First-principles data

r2SCAN+rVV10 predicts that monoclinic Ga2TeS2 in Cc, #9 has a mean atomic volume of 24 Å³/atom.
r2SCAN+U+rVV10 gives monoclinic CuMn2O5 in C2/c, #15 a net magnetic moment μ of 0.6 Bohr magnetons per atom.
r2SCAN predicts that the (11-20) facet of rhombohedral FeCo3Ge in R-3m, #166 has a specific surface energy of 2.0 J m-2.
HSE06 gives monoclinic Cd2ZnTe3 in Cc, #9 a computed band gap of 1.7 eV.
r2SCAN+rVV10 predicts that monoclinic Co(SCN)2 in C2/m, #12 has a mean atomic volume of 15 Å³/atom. Experimentally, it has a volume of 16.55 Å³/atom (2 K, diffraction).
r2SCAN+rVV10 gives the (1 0 0) facet of orthorhombic CuSbS3 in Pnma, #62 a specific surface energy of 0.2 J m-2.
RPBE gives the (1 1 0) facet of chalcopyrite LiAlTe2 an E_ad of H using RPBE of 0.79 eV.
optB86b-vdW predicts that hexagonal KTl in P63/mmc, #194 has a mean atomic volume of 38 Å³/atom.